DFT results

compound	space group	case	observed	theory	remark	result
Mn3Cd2O8	C2/m	-	-	PBEsol+DMFT	not the ground state	largest lasting moment of a d shell in the paramagnet 2.961 μB; largest instantaneous moment of a d shell 3.156 μB
WMoPbK2O8	R3m	-	-	GAM	-	theoretical band gap 3.63 eV
Rb2AuCl	R-3m	neutral Cl vacancy, 28-atom cell	-	optB86b-vdW	doubtful: the moment doesn't fit the electron count, so bands are partly filled on this k-mesh	net spin moment of the cell 0.752 μB; largest spin moment on one atom 0.007 μB
RbLiPbCl6	P312	neutral Cl interstitial, 27-atom cell, from the pure elements	-	SevenNet-l3i5 (machine-learned potential)	doubtful	formation energy 0.29 eV
CrP2	-	(100) film, about 7 Å thick, with Mo for the outermost Cr	-	PBEsol+DMFT	-	largest lasting moment of a d shell in the paramagnet 0.220 μB; largest instantaneous moment of a d shell 1.841 μB; mass enhancement of the quasiparticles 1.155
ScYAsSe	R3m	-	-	HISS	-	density of states within about 0.4 eV of the Fermi level 0.406 states/eV per atom
CsRbZn2P2	P-3m1	-	-	PET-OMAD-S (machine-learned potential)	-	elastic constant C44 17.82 GPa; Poisson's ratio (Hill average) 0.209; longitudinal speed of sound in a polycrystal 4.152 km/s; transverse speed of sound in a polycrystal 2.517 km/s; elastic Debye temperature 278.2 K
VSe2H	R3m	-	-	r²SCAN+D3(BJ)	-	median energy of the optical transitions 3.429 eV
NbTaLa2O8	P2	phosphorus dopant on an oxygen site (site 1 of 4), 12.5% P doping	-	GW (G0W0@r²SCAN)	-	theoretical widest gap near the Fermi level 1.611 eV; theoretical gap between filled and empty levels 1.611 eV
tantalum arsenide	I41md	tungsten dopant on an arsenic site, 25% W doping	-	DFT (LDA)	-	theoretical gap between filled and empty levels 0.000 eV
Bi3SbS2Se4	Pm	-	-	r²SCAN+D3(BJ)	-	formation energy -0.40 eV per atom
Hf2N2Se	P63/mmc	-	-	DFT-PBEsol	-	volume 14.6 Å³ per atom
Mg2La	P63/mmc	neutral La-on-Mg antisite (site 2 of 2), 36-atom cell, La-rich	-	DFT (r2SCAN)	-	formation energy 0.34 eV
HgAg2GeS3Se	Cm	indium dopant on a mercury site, sublattice concentration 1/4	-	MS-PBEl	doubtful: it includes the strain energy of another functional's geometry	substitution energy -0.31 eV
Hf2NiC	Cmcm	-	-	r²SCAN+rVV10	doubtful: it includes the strain energy of another functional's geometry	formation energy -0.79 eV per atom
ZnY8P3Te4	R-3m	-	-	hybrid DFT (HSE06)	-	density of states within about 0.4 eV of the Fermi level 0.330 states/eV per atom
Co4FeZr	F-43m	zinc dopant on an iron site, sublattice concentration 1/4	-	r²SCAN+rVV10	-	substitution energy -0.05 eV
SnPdAuAg	P3m1	-	-	SevenNet-0 (machine-learned potential)	without LO-TO splitting	highest zone-center phonon 177 cm⁻¹
ordered PtS1.5Se0.5	P21/m	two-dimensional (2D) nanosheet, layer count 1	-	sX-LDA	doubtful: this k-mesh is coarse for a metal	ionization energy 6.59 eV
Ga8ZnNi6 (10-11) surface	R-3	11.1 Å thick film	-	hybrid DFT (HSE06)	-	theoretical band gap 0.00 eV
CoRuY2 (110) surface	Fm-3m	7.1 Å thick film	-	WC	-	density of states within about 0.2 eV of the Fermi level 1.280 states/eV per atom; spin polarisation near the Fermi level -50.37 %; largest spin moment on one atom 0.895 μB
Ta3CSe3	R-3	-	-	DFT (LDA)	-	density of states within about 0.4 eV of the Fermi level 0.413 states/eV per atom
Sn3AgPd12	P4/mmm	cadmium dopant on a tin site (site 1 of 2), sublattice concentration 1/6	-	hybrid DFT (HSE06)	-	density of states within about 0.4 eV of the Fermi level 0.459 states/eV per atom
Ag3As2O8	P-1	neutral lithium at an interstitial site, 26-atom supercell	-	DFT-PBEsol	-	density of states within about 0.4 eV of the Fermi level 0.298 states/eV per atom
Ti2InAl	P4/mmm	(110) surface, 6.1 Å film	-	WC	-	density of states within about 0.2 eV of the Fermi level 1.284 states/eV per atom
Hf2RuSi2	P4/mbm	-	-	DFT-PBEsol	-	bulk modulus 191 GPa
Au4Pd4Cr	I4/mmm	-	-	DFT (r2SCAN)	not the ground state	formation energy -0.14 eV per atom
Cu3KRb2As2	R-3m	-	-	DFT (r2SCAN)	-	electron effective mass 0.46 electron masses
ZnMg2S2Se	Cmc21	gallium dopant on a zinc site, sublattice concentration 1/8	-	DFT-PBEsol	-	theoretical widest gap near the Fermi level 2.276 eV; theoretical gap between filled and empty levels 0.000 eV
Sb2S2Se	C2/m	arsenic dopant on a sulfur site (3-fold site), sublattice concentration 1/12	Sb2S2Se (alloy, Pnma): band gap 1.42 eV (film, optical transmission)	rVV10	-	theoretical widest gap near the Fermi level 0.457 eV; theoretical gap between filled and empty levels 0.000 eV
GaAlCu6Zr4	Fmm2	-	-	DFT (r2SCAN)	-	volume 15.8 Å³ per atom
Ti8N4O	P-4m2	neutral missing nitrogen atom (site 1 of 3), 26-atom supercell	-	hybrid DFT (HSE06)	-	density of states within about 0.4 eV of the Fermi level 0.465 states/eV per atom